DFT results

According to ωB97X, HfOTe (P4/nmm) has a calculated bandgap energy of 6.2 eV.
According to PET-OMAD-S (machine-learned potential), AlB3P2Sb2 (Cmm2) has a cell volume per atom of 17 Å³ per atom.
According to DFT (r2SCAN), As2In5N2Sb (R3m) (remark: without LO-TO splitting) has a maximum zone-center phonon frequency (no LO-TO splitting) of 520 cm-1.
At the DFT-PBEsol level, K3MoNaO8W (P3m1) shows a cell volume per atom of 17 Å³ per atom.
At the vdW-DF-cx level, Ba3SnN (Pm-3m) (remark: doubtful: it includes the strain energy of another functional's geometry) shows a formation energy from the elements of -0.7 eV per atom.
At the sX-LDA level, M'-O4TaY (+1.5% [010]/[100] shear strain) shows a calculated Eg^dir of 5.750 eV. Experimentally, unstrained O4TaY (C2/c) has a band gap of 5.0 eV (transmittance).
At the DFT-PBEsol level, BiO4Rb2Sb (C2) (uniaxial strain ε = -3% along [100]) (remark: without LO-TO splitting) shows a maximum zone-center phonon frequency (no LO-TO splitting) of 587 cm-1.
According to DFT (r2SCAN), Al2InP2Sb (Cm) (uniaxial strain ε = +2.4% along [100]) has a lowest zone-center optical phonon frequency (negative if imaginary) of 73.46 cm-1, an isotropic average of the lattice thermal conductivity tensor at 300 K of 21.81 W/mK and a Tr(κL)/3 at 300 K with zero isotopic mass variance of 21.98 W/mK.
According to DFT-PBEsol, In2La2O2SSe3 (Pmc2_1) (remark: doubtful) has a direction-averaged optical dielectric constant of 8.668 and an orientationally averaged refractive index in the long-wavelength limit of 2.944.
At the mBEEF level, BaLaCu2As2 (P-3m1) shows a density of states within about 0.2 eV of the Fermi energy of 0.473 states/eV per atom.
At the rVV10 level, Br4Cu2I2Te (P-1) shows a G_Hill of 7.28 GPa, a Young's modulus (Voigt–Reuss–Hill average) of 19.36 GPa, an ω_max(Γ) of the simulation cell of 189.6 cm-1, an energy of mixing ΔE_mix (reference states: Cu2TeBr6 and Cu2TeI6, both in space group R-3) of 3.447 meV per atom and a VRH Poisson's ratio of 0.330.
At the hybrid DFT (HSE06) level, rocksalt OZn ((110) in-plane biaxial strain of +1.5%) shows a calculated bandgap energy of 2.4 eV. When unstrained OZn (P63mc) is measured, the band gap is 3.2 eV (bulk).